First-principles data

cubic Cs3OI (Pm-3m) / DFT (PBEsol) / formation enthalpy: -1.31 eV per atom
LiHg2TlSe2S2 (C2) / DFT (PBEsol) / lowest optical-branch frequency at the BZ center (negative for an imaginary mode): 28.85 1/cm
AgIn4AlTe8 (P-42m) / AM05 / calculated E_gap: 0.39 eV
tetragonal NaCuHgSnSe4 (I-4) / HSE06 hybrid DFT / calculated minimum direct energy gap: 0.992 eV
β-magnesium pyrophosphate (C2/m) / DFT (PBEsol) / average volume per atom: 10.7 Å³/atom [observed: volume 10.69 Å³/atom (diffraction)]
tetragonal Ir2PdAl3 (P4/mmm), on the lattice of Ir2PdGa3 / r²SCAN+SOC / electronic density of states near the Fermi level (within about 0.2 eV): 0.178 states/eV per atom
rhombohedral V4Si3Ge (R3) / PET-OMAD-S (machine-learned potential) / transverse sound velocity vt of the polycrystalline aggregate: 3.639 km s⁻¹ / Debye temperature (elastic): 512.9 K
monoclinic Y6Zn4InGa (C2/m) / PET-OMAD-S (machine-learned potential) / formation enthalpy: -0.45 eV per atom
tetragonal TiCo2Al2 (I4/mmm) / PBEsol+DMFT / max. long-lived d moment (PM state): 0.666 μ_B / instantaneous d-shell moment (maximum over sites): 1.663 μ_B / quasiparticle mass enhancement 1/Z: 2.120
rhombohedral Mg2Pd3Sn2 (R3m) / r2SCAN meta-GGA / average volume per atom: 18.4 Å³/atom
orthorhombic IrAgCu2 (Pmm2) / r2SCAN meta-GGA / resistivity ρ at 300 K: 22.2 μΩ cm
hexagonal gallium(III) sulfide, +2% biaxial strain in the (0001) plane / r2SCAN meta-GGA / average volume per atom: 22.7 Å³/atom [observed: unstrained Ga2S3 (Cc): volume 21.34 Å³/atom (294 K, diffraction)]
trigonal Ni2Ga2Pb (P-3m1) / DFT-LDA / electronic density of states near the Fermi level (within about 0.2 eV): 0.271 states/eV per atom
antiperovskite Ni3ZnC, +1.6% biaxial strain in the (001) plane, other dimensions held / optB88-vdW / electronic density of states near the Fermi level (within about 0.2 eV): 0.975 states/eV per atom / energy relative to the unstrained structure: 7.517 meV atom⁻¹ / half-trace of the in-plane stress tensor (compression negative): 6.686 GPa
orthorhombic Nb2W2CN3 (Pmm2), on the lattice of V2W2CN3 / r2SCAN meta-GGA / electronic density of states near the Fermi level (within about 0.2 eV): 0.248 states/eV per atom
tetragonal BaMgTiSe4 (P4/nbm) / r2SCAN meta-GGA / mass per unit volume: 3.943 g/cm^3 / mean nearest-neighbor separation: 2.573 Å / lattice parameter a: 8.260 Å / unit-cell parameter c: 6.485 Å / average distance from the Mg site to its 4 nearest neighbors: 2.582 Å
hexagonal zinc telluride (P6_422), +1.5% uniaxial strain along [0001] / DFT (PBEsol) / energy relative to the unstrained structure: 1.188 meV atom⁻¹ / uniaxial stress (+ tensile, − compressive): 1.019 GPa
tetragonal Ba2Ga (I4/mmm) / DFT (PBEsol) / resistivity ρ at 300 K: 35.4 μΩ cm
cubic BaSrAuAg (F-43m) / HSE06 hybrid DFT / incompressibility: 29 GPa
Ag4Sc (I4/m) / r²SCAN+SOC / electronic density of states near the Fermi level (within about 0.2 eV): 0.338 states/eV per atom
orthorhombic K2Li2TiS4 (C222) / HSE06 hybrid DFT / average volume per atom: 24.4 Å³/atom
trigonal Ga4TeS3 (P3m1), -2.25% biaxial strain in the (0001) plane / HSE06+D3(BJ) / calculated minimum direct energy gap: 1.026 eV / half-trace of the in-plane stress tensor (compression negative): -3.752 GPa / energy relative to the unstrained structure: 10.21 meV atom⁻¹
monoclinic silicon carbide (C2/m), -2.4% uniaxial strain along [100] / r2SCAN meta-GGA / lowest optical-branch frequency at the BZ center (negative for an imaginary mode): 226.0 1/cm
monoclinic GaBAl4N6 (Cm) / r²SCAN+D3(BJ)-ATM / orientationally averaged effective hole mass (harmonic average): 0.657 m_0 / maximum zone-centre phonon frequency ω_max of the modelled cell: 820.6 1/cm / GaAl2N3–BAl2N3 mixing energy (Imm2 endmembers as reference): 26.03 meV atom⁻¹